DFT results

Na2CaSnBr6 (No. 146), substitutional magnesium impurity at the sodium site (MgNa) (site 2 of 2), 1 out of 6 / PBEsol (remark: doubtful: two programs disagree under PBEsol) / largest local magnetic moment (spin contribution): 0.360 μB
Ca3InN3 (No. 176), neutral indium vacancy (VIn), 28-atom supercell / r2SCAN (remark: doubtful) / largest local magnetic moment (spin contribution): 0.785 μB
AmCl3 (americium trichloride) (No. 176), (0001) slab, t_film = 8.2 Å / HSE03 / largest local magnetic moment (spin contribution): 5.799 μB
Ca2LaFeO6 (No. 148) / optPBE-vdW (remark: not the ground state) / largest local magnetic moment (spin contribution): 2.350 μB
Cd2OS (No. 156), neutral cadmium vacancy (VCd) (next to 3 O and 1 S), 36-atom supercell / LDA / largest local magnetic moment (spin contribution): 0.000 μB
Li2MnBr2Cl2 (No. 25) / LDA / largest local magnetic moment (spin contribution): 4.284 μB
Mn2RuC6N6 (No. 162) / TM / largest local magnetic moment (spin contribution): 4.425 μB
YFe2O4 (P2/m), Ni substituting for Fe, 1 in 8 / HSE06 (remark: doubtful: the cells may differ in a second way, such as a distortion that only some of them made, so their differences needn't come from the stated change) / largest local magnetic moment (spin contribution): 4.003 μB
(010) SrCuMnSe3 surface (No. 11), t_film = 3.9 Å / r2SCAN / largest local magnetic moment (spin contribution): 4.037 μB
cubic perovskite strontium ferrate(IV) / BLYP / largest local magnetic moment (spin contribution): 2.894 μB [observed: ordered moment 2.96 μB (for Fe, at 2 K, by neutron diffraction, on a single crystal)]
TiNbF6 (No. 225) / r2SCAN (remark: doubtful: two programs disagree under PBEsol) / largest local magnetic moment (spin contribution): 1.214 μB
(10-10) MgGdAg surface (No. 189), t_film = 6.6 Å / PBEsol (remark: not the ground state; doubtful: the result may have an error that comes from the set-up or the analysis) / largest local magnetic moment (spin contribution): 7.148 μB
Ra2ZrSnO6 (No. 225), substitutional potassium impurity at the radium site (KRa), 1 out of 8 / PBEsol / largest local magnetic moment (spin contribution): 0.043 μB
(010) GdSeO3Cl surface (No. 62), t_film = 10.5 Å / HSE06 / largest local magnetic moment (spin contribution): 6.923 μB
Be2Pr2GeO7 (No. 113) / PBEsol (remark: not the ground state) / largest local magnetic moment (spin contribution): 1.885 μB
PrC3O6H3 (R3m) / r2SCAN / largest local magnetic moment (spin contribution): 1.936 μB
RaCrS2, (001) surface slab, thickness t ≈ 9 Å (ordered-cell indices), Se substitution at the outermost S sites / HSEsol / largest local magnetic moment (spin contribution): 3.473 μB
α-tellurium(IV) oxide, substitutional molybdenum impurity at the tellurium site (MoTe), doped with 25% molybdenum / PBEsol (remark: doubtful: differences from other cells or methods may come from unequal k-meshes, smearings or other settings) / largest local magnetic moment (spin contribution): 1.070 μB
SiO2 (silicon(IV) oxide) (No. 182), substitutional rhenium impurity at the silicon site (ReSi), doped with 8.33% rhenium / TASK (remark: doubtful: differences from other cells or methods may come from unequal k-meshes, smearings or other settings) / largest local magnetic moment (spin contribution): 0.856 μB
RhCu4Al5, (110) surface slab, parent-cubic {310} orientation, thickness of about 9 Å, with replacement of the outermost copper by cobalt / HSE06 (remark: doubtful) / largest local magnetic moment (spin contribution): 1.816 μB
(010) MnBiSe2Br surface (No. 62), t_film = 8.0 Å / HSE06 (remark: not the ground state) / largest local magnetic moment (spin contribution): 4.588 μB
InMnGaF6 (P312), (11-20) surface, 10.9 Å film / r2SCAN / largest local magnetic moment (spin contribution): 4.419 μB
PaCl4 (protactinium(IV) chloride) (No. 141), (001) slab, t_film = 13.1 Å / HSE06 / largest local magnetic moment (spin contribution): 0.913 μB
(11-20) La2FePdO6 surface (No. 148), t_film = 8.5 Å / PBEsol (remark: not the ground state) / largest local magnetic moment (spin contribution): 2.932 μB
Ba2NbN3 (C2/c), neutral Nb vacancy, 24-atom cell / r2SCAN (remark: doubtful) / largest local magnetic moment (spin contribution): 1.569 μB
BaOsTeO6 (No. 149) / PBEsol+SOC (remark: doubtful: the moment doesn't fit the electron count, so bands are partly filled on this k-mesh) / largest local magnetic moment (spin contribution): 1.361 μB / magnitude of the largest atomic orbital magnetic moment: 0.022 μB
LiFeO3 (No. 148) / PBEsol+SOC / largest local magnetic moment (spin contribution): 2.116 μB / magnitude of the largest atomic orbital magnetic moment: 0.002 μB
(100) La3Fe2N3P2 surface (No. 139), t_film = 3.8 Å / HISS / largest local magnetic moment (spin contribution): 2.972 μB
(0001) EuCd2Sb2 surface (No. 164), t_film = 14.9 Å / HSE06 / largest local magnetic moment (spin contribution): 6.984 μB
Cs2Sr2PAs (P4mm), Si substituting for As, 12.5% Si / LC-ωPBE (remark: doubtful: differences from other cells or methods may come from unequal k-meshes, smearings or other settings) / largest local magnetic moment (spin contribution): 0.488 μB
(110) MnFe2F8 surface (No. 121), t_film = 10.0 Å / HSE06 (remark: not the ground state; doubtful: the result may have an error that comes from the set-up or the analysis) / largest local magnetic moment (spin contribution): 4.511 μB
Ge3Bi11SeTe21 (No. 157) / B3LYP / largest local magnetic moment (spin contribution): 0.167 μB